DFT results

Crystal, Symmetry, Case, Functional, Remark, Magnetic moment [μB per atom], measured
iron chromite (FeCr2O4), Fd-3m, -, HSE06, -, 0.29, saturation moment per atom 0.1143 μB (powder)
manganese bromide (MnBr2), C2/m, under 1 GPa pressure, vdW-DF-C09, -, 0.00, -
TaVCo4, F-43m, -2.4% uniaxial strain along [001], GGA-PBEsol, doubtful, 0.07, -
YNi9Cd2, P6_3/mmc, -, GGA-PBE, -, 0.26, -
Mn3AgN, P-4m2, -, vdW-DF-cx, -, 0.00, -
Fe5B2P, I4/mcm, -, rev-vdW-DF2, -, 0.93, "saturation moment per atom 1 μB (tetragonal Cr5B3 type, ceramic, 5 K, SQUID magnetometry)"
W4Ti3, I4mm, -, GGA-PBEsol, -, 0.02, -
LuAgNi6O8, R-3, -, r²SCAN, -, 0.01, -